First-principles data

We ran r2SCAN on BaCaSi2O6 (C2/c) and found that its volume is 13.7 Å³ per atom. Experimentally, Hg3S2F2 (I213) has a density of 8.68 g/cm³ (powder, X-ray density). When Hg3S2F2 (I213) is calculated with r2SCAN+rVV10, the density is 8.83 g/cm³, the energy above competing phases is -62 meV/atom and the cohesive energy is 2.37 eV/atom. We ran r2SCAN+rVV10 on CrPSe3 (P21/m) and found that its volume is 22.4 Å³ per atom. We ran r2SCAN+rVV10 on TlVMo3S8 (P63/mmc) and found that its shear modulus is 27 GPa and its Young's modulus is 67 GPa. We ran r2SCAN+rVV10 on LiInI2 (I4/mcm) and found that its energy of formation is -0.92 eV per atom. We ran r2SCAN on cubic Li3SbS4 (P-43m, No. 215) and found that its volume is 28.7 Å³ per atom. When CsK2FeO4 (Fmm2) is calculated with r2SCAN+U, the density is 3.56 g/cm³. In the lab, TiC (Fm-3m) shows a volume of 10.13 Å³/atom (diffraction). We ran PBE on rock salt TiC (Fm-3m, No. 225) and found that its volume is 10.2 Å³ per atom. When rhombohedral K2Sc2GeTe5 (R3m, No. 160) is calculated with r2SCAN+rVV10, the density is 4.70 g/cm³, the energy above competing phases is 17 meV/atom and the cohesive energy is 3.86 eV/atom. When triclinic Ba3MoB2O9 (P1, No. 1) is calculated with r2SCAN, the net moment is 0.00 μB per atom. We ran r2SCAN on tetragonal CeCd (P4/mmm, No. 123) and found that its energy of formation is -0.26 eV per atom. When hexagonal K9Pb (P6_3/m, No. 176) is calculated with r2SCAN, the volume is 67.0 Å³ per atom. We ran r2SCAN+U on cubic Ac2NiMnO6 (Fm-3m, No. 225) and found that its hole mass in the heaviest direction is 0.69 mₑ, its density-of-states mass of the holes is 4.92 mₑ, its holes' distance to the next band at their edge is 0.00 eV and its holes' least distance to the next band, among the states near their edge is 0.00 eV. When tetragonal ordered LiGa0.5Al0.5Te2 (I-4, No. 82) is calculated with r2SCAN+rVV10, the volume is 29.6 Å³ per atom. We ran r2SCAN on cubic MgZrRu2 (Fm-3m, No. 225) and found that its volume is 16.0 Å³ per atom. When orthorhombic LiAlS2 (Ibam, No. 72) is calculated with PBE, the density is 1.74 g/cm³, the energy above competing phases is 95 meV/atom and the cohesive energy is 3.99 eV/atom. When cubic Cr2Te3 (Ia-3, No. 206) is calculated with r2SCAN, the energy of formation is -0.38 eV per atom. When LaFeO3 perovskite (Pnma, No. 62) (transition: Néel) is calculated with r2SCAN+U fit to orders, mean field, the mean-field Néel temperature by the fit to orders is 887 K. When rhombohedral Ni2MnRhO6 (R3, No. 146) is calculated with r2SCAN, the largest atomic moment is 2.43 μB, the magnetisation is 0.00 T, the size of the spin polarisation at Fermi level is 100 % and the lead of parallel spins over the best other order is -51 meV per magnetic atom. We ran r2SCAN+U on tetragonal KCoO2 (I-42d, No. 122) and found that its mean altermagnetic splitting is 0.012 eV and its lead of the best altermagnetic order over the best other is 62.0 meV per magnetic atom. We ran an optimally tuned hybrid (PBE-based, with a spin-orbit correction) on monoclinic Rb3Lu2InO6 (C2/m, No. 12) and found that its theoretical excess of the least direct gap over the band gap, by the optimally tuned hybrid is 0.06 eV. We ran r2SCAN on ScCuGe (P-6m2) and found that its volume is 16.3 Å³ per atom. When tetragonal Cs2(BF4)Cl (I4/mcm, No. 140) is calculated with r2SCAN, the net moment is 0.00 μB per atom. We ran r2SCAN+U on tetragonal Rb3CrF7 (P4/mbm, No. 127) and found that its theoretical least direct gap is 1.04 eV. We ran r2SCAN+U on Li3Fe5Mo2O10 (P-1) and found that its largest atomic moment is 3.94 μB, its magnetisation is 0.00 T and its lead of parallel spins over the best other order is -78 meV per magnetic atom. We ran r2SCAN+rVV10 on trigonal MgPtTeO6 (P312, No. 149) and found that its bulk modulus is 70 GPa. When TlCu2Br3 (Cmc21) is calculated with r2SCAN+rVV10, the net moment is 0.00 μB per atom. We ran PBEsol on Li2CuO2 (Immm) and found that its width of the frontier d band is 1.12 eV, its strongest hopping in the frontier d bands is 0.080 eV, its dimensions in which the strong hoppings join the ions is 3 and its spread of the frontier d orbitals' levels is 0.00 eV. We ran r2SCAN on ZrCuSi2 (P4/nmm) and found that its shear modulus is 92.7 GPa and its Young's modulus is 227 GPa. When FeCr2TiO6 (R3) is calculated with r2SCAN, the energy of formation is -2.46 eV per atom. When orthorhombic Sr2CoO3F (Aea2, No. 41) is calculated with r2SCAN, the volume is 13.6 Å³ per atom. We ran r2SCAN on cubic SrReO3 (Pm-3m, No. 221) and found that its theoretical least direct gap is 1.58 eV.